Computed values

MgAg2Te2 [P-3m1] was studied in PET-OMAD-S (machine-learned potential) (remark: without LO-TO splitting), where its highest zone-center phonon frequency equals 194 cm⁻¹.
Cu₄NiZr [No. 216] was studied in PET-OMat-S (machine-learned potential) (remark: without LO-TO splitting), where its highest zone-center phonon frequency equals 357 cm⁻¹.
rock salt GaN was studied in r2SCAN (remark: without LO-TO splitting), where its highest zone-center phonon frequency equals 264 cm⁻¹. As measured, GaN (F-43m) has a highest zone-centre phonon of 552 cm⁻¹.
BiAgBa [No. 194] was studied in r2SCAN (remark: without LO-TO splitting), where its highest zone-center phonon frequency equals 121 cm⁻¹.
GaCd₂CuSe₄ [No. 82] ((110) in-plane biaxial strain of -3.6%) was studied in LDA (remark: without LO-TO splitting), where its highest zone-center phonon frequency equals 264 cm⁻¹.
RuScSr₂O₆ [No. 225] (cell parameters taken from Ba₂ScRuO₆) was studied in HSE06 (remark: without LO-TO splitting), where its highest zone-center phonon frequency equals 785 cm⁻¹.
MgAgCaSi₂ [No. 119] was studied in PBEsol (remark: without LO-TO splitting), where its highest zone-center phonon frequency equals 457 cm⁻¹.
Within HSE06, alpha-IrV (remark: without LO-TO splitting) is found to have a highest zone-center phonon frequency of 393 cm⁻¹.